PET-OMAD-S (machine-learned potential) predicts that Ag2Hg (space group P63/mmc) has a Debye temperature from elastic constants of 137.8 K.
PBEsol gives NaOH (space group Pbcm) a Debye temperature from elastic constants of 445.3 K.
PET-MAD-S 1.6+D3(BJ) (machine-learned potential) gives Ga4As3Sb (space group Amm2) a Debye temperature from elastic constants of 302.9 K.
PBEsol gives InAlS3 (space group P6_3/mmc) a Debye temperature from elastic constants of 353.7 K.
r²SCAN+rVV10 predicts that hexagonal close-packed Al has a Debye temperature from elastic constants of 439.3 K. Measurements on Al (fcc, Fm-3m) find a Debye temperature of 390 K (calorimetric).
r2SCAN predicts that ε-HfH2 (space group I4/mmm) has a Debye temperature from elastic constants of 244.8 K.
PBE predicts that Sc3In2N5 (space group I4/mmm) has a Debye temperature from elastic constants of 641.2 K.
PET-OMAD-S (machine-learned potential) predicts that In4PAs3 (space group Pm) has a Debye temperature from elastic constants of 240.0 K.
PET-OMAD-S+D3(BJ) (machine-learned potential) predicts that LiBr (space group P63/mmc) has a Debye temperature from elastic constants of 288.1 K. In the lab, LiBr (NaCl type, Fm-3m) shows a Debye temperature of 267 K (298 K, diffraction, X-ray Debye-Waller factors).
r2SCAN gives WP (space group I4_1md) a Debye temperature from elastic constants of 442.4 K. In the lab, WP (Pnma) shows a Debye temperature of 472 K (single crystal, calorimetric, low-temperature specific heat).
PET-OMat-S (machine-learned potential) predicts that InGa2AlSb4 (space group Cm) has a Debye temperature from elastic constants of 228.0 K.
r2SCAN predicts that TaP (space group I4_1md) has a Debye temperature from elastic constants of 438.7 K.